Calculated properties

formula, symmetry, functional, remark, formation energy [eV per atom], experiment
In2Ni2Ga2O9, Pbam, PBE+U, -, -1.50, -
ordered Ti0.5Zr0.5O2, "I41/a, no. 88", PBEsol, -, -3.35, ZrTiO4 (Pbcn): formation enthalpy = -2024.1 kJ/mol (298 K)
Mg12NdFe12Ag4, R3m, PBE, -, 0.20, -
InAlN2, P3m1, PET-OMat-S (machine-learned potential), -, -0.59, -
TiCd, P4/nmm, PBE, -, -0.06, -
ordered Ta0.5Nb0.5Ru, "I4/mmm, no. 139", PBE, -, -0.25, -
SnZnO2, "P4mm, no. 99", LDA, -, -1.37, -
PtK2F4, "Fmmm, no. 69", LDA, doubtful: it relaxed to a cell whose proportions differ from the given one's by over 8%, -2.20, -
TiSO5, Pnma, r2SCAN+rVV10, doubtful: it includes the strain energy of another functional's geometry, -2.30, TiSO5 (phase not stated): formation enthalpy = -1637 kJ/mol (298 K)
InAlAsSb, R3m, LDA, doubtful: it includes the strain energy of another functional's geometry, -0.14, -
TaLiSe3, "R-3c, no. 167", PET-OMAD-S (machine-learned potential), -, -0.71, -
MoTiS3Se, "P3m1, no. 156", LDA, doubtful: it includes the strain energy of another functional's geometry, -1.10, -
SnTa3Se6, "P63/mcm, no. 193", PBEsol, -, -0.79, -
GeBiSb3Te7, "P3m1, no. 156", LDA, -, -0.14, -
Pt2Pd3Ge2V3, "P3m1, no. 156", optB86b-vdW, doubtful: it includes the strain energy of another functional's geometry, 0.03, -
Th3Ge2, "P4/mbm, no. 127", PBEsol, -, -0.73, -
Al2NP, "R-3m, no. 166", PBE, -, -0.43, -
InCo2Er6, "Immm, no. 71", PBE, -, -0.29, -
Zn4STe2Se, Pmm2, r2SCAN, -, -0.69, -
NbLiO3, "Amm2, no. 38", LDA, -, -2.86, "NbLiO3 (rhombohedral, R3c): formation enthalpy = -1342 kJ/mol (powder, 298 K, oxide melt solution calorimetry with thermochemical cycle)"
MgCo3O4, P3m1, PBEsol, -, -1.14, -
In6P5As, Cm, LDA, doubtful: it includes the strain energy of another functional's geometry, -0.08, -
Tl2NiZrTe4, I-42m, LDA, doubtful: it includes the strain energy of another functional's geometry, -0.24, -
Ge2ZrSnO6, I4mm, PBEsol, -, -1.81, -